Formula  Symmetry  Case  Method  Remark  Atomic volume [Å^3/atom]  measured
trigonal AsSeCl  P3m1, trigonal  -  rev-vdW-DF2  -  24.0  -
Al2Ir  C2/m  -  r2SCAN+SOC  -  14.5  -
Ra2AsI  R-3m  -  DFT (r2SCAN)  -  46.2  -
ScLa2  C2/c  -  SevenNet-l3i5 (machine-learned potential)  -  32.8  -
trigonal Mg₂ZnS₃  P-3m1, trigonal  -  DFT (r2SCAN)  -  17.1  -
tetragonal ordered In₀.₂₅Ga₀.₇₅As  I-42m, tetragonal  at 3 gigapascals  CHGNet 0.3.0 (machine-learned potential)  -  23.7  -
tetragonal TiMoCu  P4/nmm, tetragonal  -  TM  -  14.4  -
monoclinic Ta₆C₅  C2/m, monoclinic  (001) plane strained biaxially by -2%  DFT (PBEsol)  -  11.5  -
orthorhombic Ga₃AlAs₃N  Pmm2, orthorhombic  -  DFT (r2SCAN)  -  19.1  -
orthorhombic BaCu₂  Cmmm, orthorhombic  -  DFT (PBEsol)  -  23.4  -
monoclinic Li₃Cr₂MoO₆  C2/m, monoclinic  -  DFT (r2SCAN)  doubtful  9.0  -
D03 Mg₃La  -  -  rSCAN  -  26.4  volume 26.16 Å³/atom (diffraction)
orthorhombic TiZn  Cmmm, orthorhombic  -  DFT (r2SCAN)  -  15.2  -
rhombohedral ordered MgS₀.₅Se₀.₅  R-3m, rhombohedral  (0001) plane strained biaxially by -1%  DFT (LDA)  -  18.3  -
CSi3  R3m  -  MS-PBEl  -  14.8  -
Co2HfSi2  I4/mmm  -0.75% biaxial strain in the (100) plane  TM  -  12.8  -